When Ru2GeTi (P4/mmm) is calculated with DFT (PBEsol) (remark: without LO-TO splitting), the highest optical phonon frequency at Γ is 316 cm⁻¹.

When ScInN2 (R-3m) is calculated with PET-OMat-S+D3(BJ) (machine-learned potential) (remark: without LO-TO splitting), the highest optical phonon frequency at Γ is 617 cm⁻¹.

We ran DFT (PBEsol) on Nb4CN3 (P4/mmm) (remark: without LO-TO splitting) and found that its highest optical phonon frequency at Γ is 618 cm⁻¹.

When α-Mg3Sb2 is calculated with DFT (PBEsol) (remark: without LO-TO splitting), the highest optical phonon frequency at Γ is 246 cm⁻¹.

When alpha-NaAlO2 is calculated with DFT (PBEsol) (remark: without LO-TO splitting), the highest optical phonon frequency at Γ is 664 cm⁻¹.

We ran MACE-MPA-0 (machine-learned potential) on AlCo2Ag (P4/mmm) (remark: without LO-TO splitting) and found that its highest optical phonon frequency at Γ is 275 cm⁻¹.

We ran DFT (PBEsol) on ThCr2Si2-type ScCo2Si2 (remark: without LO-TO splitting) and found that its highest optical phonon frequency at Γ is 490 cm⁻¹.

We ran DFT (r2SCAN) on β-AgI (P63mc) (remark: without LO-TO splitting) and found that its highest optical phonon frequency at Γ is 116 cm⁻¹. Experimentally, AgI (P63mc) has a highest zone-centre phonon of 112 cm⁻¹ (nanostructure, Raman scattering).